Simulation summary

Within vdW-DF3-opt1, Ca₂ZnGa in Fm3̄m, no. 225 (with the lattice vectors of Ca₂AuGa) is found to have an electronic density of states near the Fermi level (within about 0.2 eV) of 0.568 states/eV per atom and an average Fermi velocity of 6.570 10⁵ m/s. Within PBEsol, Mg₂Cd₃SSe₄ in Imm2, no. 44 is found to have a bulk modulus of 52 GPa. wurtzite-stannite MgCu₂SiS₄ ((010)-plane biaxial strain: -2.4%) was studied in PBEsol, where its static dielectric constant ε_0 equals 9. NaHgSbSe₄ in I4̄, no. 82 (with the lattice vectors of NaHgSbS₄) was studied in HSE06 (remark: without LO-TO splitting), where its highest-frequency Γ mode without LO–TO splitting equals 270 1/cm. KCuS in Cmcm was studied in SevenNet-l3i5 (machine-learned potential) (remark: without LO-TO splitting), where its highest-frequency Γ mode without LO–TO splitting equals 452 1/cm. WSi2C3 in Imm2 (+1.5% uniaxial strain along [001]) was studied in PET-OMat-S (machine-learned potential), where its V/N equals 11 Å³/atom. Within r²SCAN, W₅Ag in Cmmm, no. 65 is found to have an electronic density of states near the Fermi level (within about 0.4 eV) of 0.792 states/eV per atom. In₂Sc₃N₅ in C2/m, no. 12 was studied in PET-OMAD-S (machine-learned potential), where its formation energy per atom equals -1.2 eV atom⁻¹. Within r²SCAN, Cd₂PbS₂Te in Imm2, no. 44 is found to have a calculated lowest direct bandgap of 1.830 eV. Within r²SCAN, YV₂Al₄ in I4/mmm, no. 139 is found to have a volumetric mass density of 4.240 g/cm³, a mean distance to the closest neighbouring atom of 2.660 Å, an a-axis length of 6.720 Å, a unit-cell edge length c of 5.181 Å and an average distance from the V site to its 10 nearest neighbors of 2.721 Å. Within HSE06, Zr₃N₂ in R3̄m, no. 166 (1.5 GPa) is found to have a calculated band gap of 0.0 eV. Ga3B2As5 in I-4m2 was studied in r²SCAN (remark: without LO-TO splitting), where its highest-frequency Γ mode without LO–TO splitting equals 614 1/cm. orthorhombic NiGe in Pnma, no. 62 ((001)-plane biaxial strain: -3%) was studied in HSE06, where its calculated band gap equals 0.0 eV. CsScS₂ in P6₃/mmc, no. 194 (-3% uniaxial strain parallel to [11̄00]) was studied in HISS, where its V/N equals 25 Å³/atom. Within r²SCAN, MnCu2Al3 in Cmmm is found to have a formation energy per atom of -0.2 eV atom⁻¹. Na₂TlNbO₄ in I4̄2m, no. 121 ((001)-plane biaxial strain: -2%) was studied in HSE06, where its calculated lowest direct bandgap equals 4.624 eV. Ag₃TaS₂Te₂ in C2, no. 5 (with the lattice vectors of Ag₃BiS₂Te₂) was studied in PET-OMat-S (machine-learned potential), where its lowest zone-center optical phonon frequency (negative if imaginary) equals 32.10 1/cm. Within HSE06, AlB4N5 in I-4 (+4.5% biaxial strain in the (001) plane, other dimensions held) is found to have a calculated band gap of 4.9 eV. Within HSE06, PtRh₄Ti₅ in P4/mmm, no. 123 is found to have a calculated band gap of 0.0 eV. When ZrW2O8 (P213) is measured, the Debye temperature is 311 K (calorimetric, low-temperature heat capacity). ZrW₂O₈ in P3̄m1, no. 164 was studied in PET-OMat-S+D3(BJ) (machine-learned potential) (remark: doubtful: the cell is unstable against strain in DFT), where its stiffness matrix element C44 equals 7.94 GPa, its Poisson's ratio (Voigt–Reuss–Hill average) equals 0.408, its polycrystalline longitudinal elastic wave velocity v_l equals 3.041 km/s, its transverse acoustic velocity v_T in polycrystalline form equals 1.200 km/s and its θ_D^el equals 156.8 K. Within r²SCAN, Cd3Hg3Se2Te2S2 in Cm is found to have a highest Γ-point phonon frequency of the simulation cell of 271.5 1/cm and a mixing energy relative to Cd₃Hg₃Se₂Te₄ and Cd₃Hg₃Se₂S₄ in the Cm structure of 11.82 meV/atom. Within PBEsol, Pt (uniaxial [111] strain of +3%, laterally clamped) is found to have an in-plane ρ_0 × λ (⊥ c) of 3.428 10⁻¹⁶ Ω m², a ρλ product along [001] of 3.850 10⁻¹⁶ Ω m², a strain energy per atom of 15.05 meV/atom and a σ (uniaxial, tension positive) of 10.22 GPa. Within PET-OMat-S (machine-learned potential), Ti4Si2CN in P-3m1 is found to have a stiffness matrix element C44 of 140.9 GPa, a Poisson's ratio (Voigt–Reuss–Hill average) of 0.235, a polycrystalline longitudinal elastic wave velocity v_l of 8.505 km/s, a transverse acoustic velocity v_T in polycrystalline form of 5.005 km/s and a θ_D^el of 708.0 K. Within r2SCAN0, CuInZrSe₃ in P2₁/m, no. 11 is found to have a calculated lowest direct bandgap of 1.631 eV. Within LC-ωPBE, Cu₂HgGeS₂Te₂ in C2, no. 5 is found to have a V/N of 23 Å³/atom. Mg₂CdS₂Se in Cmc2₁, no. 36 was studied in AM05, where its calculated lowest direct bandgap equals 2.379 eV. Within PBEsol, SrCa₂O₃ in P3̄m1, no. 164 is found to have a θ_D^el of 561.6 K. Within PET-MAD-S 1.6 (machine-learned potential), LiBiF6 in P312 is found to have a formation energy per atom of -2.4 eV atom⁻¹. VGeP in I4mm was studied in N12, where its bulk modulus equals 176 GPa. AuAlS₂ in Pccm, no. 49 was studied in MACE-MPA-0+D3(BJ) (machine-learned potential), where its bulk modulus equals 37 GPa. Within optPBE-vdW, Cu₂TeBr₆ in R3̄, no. 148 (+1.2% uniaxial strain parallel to [11̄00]) is found to have a strain energy per atom of 0.327 meV/atom and a σ (uniaxial, tension positive) of 0.315 GPa. La6Cu3Ni in Amm2 (+0.5% uniaxial strain along [010]) was studied in PET-OMAD-S (machine-learned potential) (remark: without LO-TO splitting), where its highest-frequency Γ mode without LO–TO splitting equals 129 1/cm.